ThPt2 (I4/mmm): calculated and measured properties

Resistivity at 300 K. In the lab it is 8.5 μΩ cm (300 K). Calculations give 5.86 μΩ cm with PBEsol.

Lattice constant a. Measurements give 4.157 Å. Calculations give 4.18 Å with r2SCAN.

Lattice constant c. Measurements give 14.368 Å. Calculations give 14.48 Å with r2SCAN.